First-principles data

r²SCAN gives Ru2CoAg (space group P3m1) a magnetic moment per atom of 0.42 μB per atom.
SevenNet-0 (machine-learned potential) gives Hg substituting for Zn in AuCu4Zn4 (space group I4/mmm) (1 in 12) a substitution energy E_sub of 0.76 eV.
r²SCAN+rVV10 predicts that silicon on the copper site (Si(Cu)) (site 1 of 2) in Cu3BaO4 (space group #65) (1 in 12) (remark: doubtful: the moment doesn't fit the electron count, so bands are partly filled on this k-mesh) has a calculated HOMO-LUMO gap of 0.000 eV.
PET-OMAD-S (machine-learned potential) gives Sc4AsTe3Se (space group #8) an isotropic shear modulus μ (Hill approximation) of 38.70 GPa, a Hill Young's modulus EH of 94.62 GPa, a maximum phonon frequency at Γ (simulation cell) of 250.9 1/cm, a mixing energy relative to Sc4AsSe4 and Sc4AsTe4 in the I4/m structure of 16.94 meV/atom, a polycrystalline Poisson's ratio ν (Hill average) of 0.222 and a polycrystalline longitudinal sound velocity of 4.496 km s⁻¹.
HSE predicts that magnesium on the hafnium site (Mg(Hf)) in Hf2S (dihafnium sulfide) (space group #194) (1 in 16) has a near-Fermi-level density of states (DOS, window half-width ≈ 0.4 eV) of 0.220 states/eV per atom.
PET-MAD-S 1.6 (machine-learned potential) gives the (110) surface plane of ZnRh3W2 (space group #123) (5.9 Å film) a surface energy of 2.91 J m-2.
GGA-PBEsol gives the (0001) surface plane of Al2Ag4Mg (space group #166) (13.9 Å film) (remark: doubtful) a WF of 4.02 eV.
SOGGA predicts that molybdenum on the iron site (Mo(Fe)) (next to 4 Fe and 8 Ni) in Ni2PdPt2Fe5 (space group #99) (10% Mo) has a near-Fermi-level density of states (DOS, window half-width ≈ 0.4 eV) of 0.878 states/eV per atom, a spin polarization near the Fermi level of -33.28 %, a cell spin magnetic moment of 27.08 μ_B and a largest single-site spin moment (m_max) of 2.839 μ_B.
r²SCAN+SOC predicts that neutral interstitial hydrogen (H(i)) in Zr5Ge3 (space group #69) (32-atom cell) has a near-Fermi-level density of states (DOS, window half-width ≈ 0.4 eV) of 0.814 states/eV per atom.
LDA predicts that gallium on the aluminum site (Ga(Al)) in AlNi2Nb (space group #194) (1 in 8) (remark: doubtful: it includes the strain energy of another functional's geometry) has a substitution energy E_sub of 0.30 eV.
HSE gives the (100) surface plane of Al4InSb5 (space group #82) (14.8 Å film) a calculated Eg (direct) of 0.678 eV.
GGA-PBEsol gives a neutral aluminum vacancy defect (v(Al)) in Al2PdPt2MnTi2 (space group #115) (32-atom cell) a near-Fermi-level density of states (DOS, window half-width ≈ 0.4 eV) of 0.562 states/eV per atom.
GGA-PBEsol predicts that zirconium on the titanium site (Zr(Ti)) in IrTiSr (space group #129) (1 in 8) has a near-Fermi-level density of states (DOS, window half-width ≈ 0.4 eV) of 0.922 states/eV per atom.
PET-OMat-S (machine-learned potential) predicts that Al4CuNiWRu (space group #42) has a V/N of 13.7 Å^3/atom.
LDA gives AgZn2F5 (space group #63) (remark: doubtful) a hole effective mass (harmonic mean over directions) of 3.468 mₑ.
HSE predicts that ZnCu2Sr2O2S2 (space group #139) has a calculated band gap Eg of 2.27 eV. When it is measured, the band gap is 2.5 eV.
r²SCAN+rVV10 gives Ge2As2Te5 (space group #164) a lattice parameter a of 4.116 Å and a c lattice constant of 16.84 Å. Experiment gives Ge2As2Te5 (P-3m1) a = 4.084, c = 17.01 Å (trigonal).
GGA-PBEsol predicts that lithium on the germanium site (Li(Ge)) (site 2 of 4) in Sn3Ge4S3Se4 (space group #8) (1 in 12) has a lattice parameter a of 7.020 Å, a lattice parameter b of 3.943 Å, a c lattice constant of 22.89 Å, a doped-site bond distance d_avg, averaged over the 6 nearest neighbours of 2.804 Å and a volume change per atom of -0.946 %.
GGA-PBEsol predicts that PrAlO3 (space group Pm-3m) has a calculated band gap Eg of 0.00 eV.
HISS predicts that a neutral platinum vacancy defect (v(Pt)) (next to 1 Al, 2 Ge, 4 Pt and 4 Sc) in AlPt4Sc2Ge (space group #38) (24-atom cell) has a near-Fermi-level density of states (DOS, window half-width ≈ 0.4 eV) of 0.236 states/eV per atom.
r²SCAN predicts that a neutral F vacancy in InGaF6 (space group P-31c) (48-atom cell, from the pure elements) has a formation energy of 5.66 eV.
GGA-PBEsol gives iron on the platinum site (Fe(Pt)) in SnPt3Ca2 (space group #166) (1 in 12) a lattice parameter a of 5.586 Å, a c lattice constant of 12.97 Å, a doped-site bond distance d_avg, averaged over the 12 nearest neighbours of 2.956 Å and a volume change per atom of -0.579 %.
r²SCAN+SOC gives the (100) surface plane of Zn3Ag2Au6 (space group #12) (4.6 Å film) a near-Fermi-level density of states (DOS, window half-width ≈ 0.2 eV) of 0.269 states/eV per atom.
HSE predicts that a neutral potassium vacancy defect (v(K)) in TaKN2 (space group #122) (32-atom cell, from the pure elements) (remark: doubtful: it includes the strain energy of another functional's geometry) has a formation energy of 3.38 eV.